formula & symmetry & case & observed & functional & remark & result \\
\hline
BiIrSrBaO6 & P1 & - & - & rev-vdW-DF2 & - & average DOS within approximately ±0.4 eV of the Fermi level 0.485 states/eV per atom; electron spin polarization in an energy window around E_F -30.74 %; maximum local spin moment 0.902 Bohr magnetons \\
GaIn2Te2Se(100) surface & Imm2 & film 8.4 angstroms in thickness & - & r²SCAN & - & theoretical bandgap energy 0.0 eV \\
α-V2O5(100) surface & - & film 3.5 angstroms in thickness & bulk V2O5 (orthorhombic Pmmn): optical gap = 2.11 eV (powder, 300 K, UV-vis diffuse reflectance) & HSE06 & - & theoretical bandgap energy 4.5 eV \\
ZnNdAsO(100) surface & P4/nmm & film 4.0 angstroms in thickness & - & PBEsol & - & average DOS within approximately ±0.2 eV of the Fermi level 1.000 states/eV per atom; electron spin polarization in an energy window around E_F 92.68 % \\
TaZrC2(100) surface & P4/nmm & film 9.6 angstroms in thickness & - & MACE-MPA-0 (machine-learned potential) & - & surface energy σ 2.9 J/m2 \\
Cu4Ag2Ni(11-20) surface & R3m & film 4.0 angstroms in thickness & - & PBEsol & - & maximum local spin moment 0.632 Bohr magnetons \\
UPS & P4/nmm & As(S), 1 in every 8 substituted & - & MS-B86bl & doubtful: it includes the strain energy of another functional's geometry & energy of substitution 1.3 eV \\
CrCl2I & Cmcm & - & - & HSE06 & not the ground state & electron effective mass m* 0.44 m0 \\